First-principles data

zinc-blende AlP (space group F-43m), +1% biaxial strain in the (001) plane; PBEsol; harmonic average of the effective mass of holes over crystal directions 0.341 mₑ; ΔE vs. the undeformed cell 1.523 meV per atom; average in-plane stress (tensile positive) 1.215 GPa
cubic boron arsenide (space group F4̄3m, No. 216); revPBE; harmonic average of the effective mass of holes over crystal directions 0.233 mₑ
half-Heusler TiPdGe; rSCAN; harmonic average of the effective mass of holes over crystal directions 0.785 mₑ; Hill-averaged shear modulus GH 55.67 GPa; VRH-averaged elastic modulus E 148.5 GPa; single-crystal elastic constant C11 192.8 GPa; single-crystal elastic constant C12 127.5 GPa
ordered Cs₀.₅Rb₀.₅H (space group P4/mmm, No. 123); PBEsol; harmonic average of the effective mass of holes over crystal directions 0.642 mₑ; Hill-averaged shear modulus GH 8.12 GPa; VRH-averaged elastic modulus E 19.63 GPa; maximum zone-centre phonon frequency ω_max of the modelled cell 569.4 1/cm; ΔE_mix vs. Fm3̄m CsH and Fm3̄m RbH 11.35 meV per atom; Poisson's ratio (Hill) 0.210
zinc selenide (ZnSe); PBE; harmonic average of the effective mass of holes over crystal directions 0.234 mₑ; vs measured: hole mass 0.6 m_e (density-of-states)
ordered Ge₀.₂₅Si₀.₇₅ (space group P3m1, No. 156), uniaxial strain ε = -0.5% along [0001]; PBE; harmonic average of the effective mass of holes over crystal directions 0.207 mₑ
ordered Sc₀.₅Al₀.₅N (space group R3m, No. 160), uniaxial strain ε = +1.6% along [11̄00]; LAK; harmonic average of the effective mass of holes over crystal directions 2.169 mₑ
lanthanum yttrium oxide (LaYO₃) (space group P3m1, No. 156), at 3 GPa; PBEsol (remark: doubtful); harmonic average of the effective mass of holes over crystal directions 1.114 mₑ
MgZnSe2 (space group P3m1), -1% biaxial strain in the (0001) plane; LDA; harmonic average of the effective mass of holes over crystal directions 0.331 mₑ; ΔE vs. the undeformed cell 1.653 meV per atom; average in-plane stress (tensile positive) -1.079 GPa
cubic boron nitride; TPSS; harmonic average of the effective mass of holes over crystal directions 0.519 mₑ
Al2AsSb (space group P-4m2); PBE+D3(BJ); harmonic average of the effective mass of holes over crystal directions 0.193 mₑ; Hill-averaged shear modulus GH 33.88 GPa; VRH-averaged elastic modulus E 86.05 GPa; single-crystal elastic constant C11 114.6 GPa; single-crystal elastic constant C12 25.65 GPa
cubic cadmium fluoride, at 2.5 GPa; PBE+SOC; harmonic average of the effective mass of holes over crystal directions 2.916 mₑ
zinc blende boron phosphide; LDA; harmonic average of the effective mass of holes over crystal directions 0.287 mₑ
half-Heusler TiNiGe (space group F4̄3m, No. 216); PBEsol; harmonic average of the effective mass of holes over crystal directions 0.878 mₑ; Hill-averaged shear modulus GH 90.40 GPa; VRH-averaged elastic modulus E 228.2 GPa; single-crystal elastic constant C11 263.9 GPa; single-crystal elastic constant C12 108.2 GPa
B₂PSb (space group R3m, No. 160), uniaxial strain ε = -1.5% along [0001]; PBE+D3(BJ); harmonic average of the effective mass of holes over crystal directions 0.258 mₑ
Cd2SSe (space group P-4m2), +1% uniaxial strain along [001]; rev-vdW-DF2; harmonic average of the effective mass of holes over crystal directions 0.178 mₑ; ΔE vs. the undeformed cell 0.204 meV per atom; uniaxial stress (+ tensile, − compressive) 0.240 GPa
3C-silicon carbide, uniaxial strain ε = +2.4% along [110]; GFN1-xTB (tight binding); harmonic average of the effective mass of holes over crystal directions 0.733 mₑ; ΔE vs. the undeformed cell 6.912 meV per atom; uniaxial stress (+ tensile, − compressive) 8.132 GPa; vs measured: unstrained SiC (3C, F-43m): hole mass 0.45 m_e
perovskite KTO, at 10 GPa; PBEsol (remark: doubtful); harmonic average of the effective mass of holes over crystal directions 1.397 mₑ
Cs2AgSbCl6 double perovskite (space group Fm-3m), +3.6% biaxial strain in the (111) plane; PBEsol+D3; harmonic average of the effective mass of holes over crystal directions 0.427 mₑ
aluminum nitride (AlN), biaxially strained by +2% in the (0001) plane, cell otherwise fixed; LDA; harmonic average of the effective mass of holes over crystal directions 0.642 mₑ
ordered Mg₀.₅Zn₀.₅O (space group P4̄m2, No. 115); PBE; harmonic average of the effective mass of holes over crystal directions 0.743 mₑ
TiSiC₂ (space group P3m1, No. 156); PBE; harmonic average of the effective mass of holes over crystal directions 0.410 mₑ
cadmium telluride (CdTe); WC; harmonic average of the effective mass of holes over crystal directions 0.132 mₑ; vs measured: hole mass 0.72 mₑ (of the heavy hole)
InGa₂AlAs₄ (space group P4̄m2, No. 115); GLLB-SC; harmonic average of the effective mass of holes over crystal directions 0.132 mₑ